Calculated properties

- C (C2/m, No. 12): MEAM (force field) (remark: doubtful: it relaxed to a cell whose proportions differ from the given one's by over 8%) cell volume per atom 6 Å3/atom; vs expt.: C (Fd-3m): volume 5.67 Å³/atom (diffraction)
- ZrPdGa (P63/mmc): PBEsol cell volume per atom 17 Å3/atom
- Co6Fe5Ga (Cmmm, No. 65), [001]–[010] shear strain: +1.5%: WC calculated E_gap 0.0 eV
- GaIn4P5 (I-4, No. 82): SevenNet-l3i5+D3(BJ) (machine-learned potential) enthalpy of formation -0.2 eV atom⁻¹
- O (I4/mmm, No. 139), at p = 4 GPa: LDA cell volume per atom 9 Å3/atom
- Al7As3P4 (R3m, No. 160): HSE06 calculated E_gap 1.9 eV
- Y3PdNiCuAl3 (P-6): PBEsol compression modulus 97 GPa
- Bi2Mg7 (P-31m, No. 162), at the lattice parameters of In7Bi2: r2SCAN (remark: doubtful) electronic DOS in a window of about ±0.2 eV centered on the Fermi energy 0.569 states/eV per atom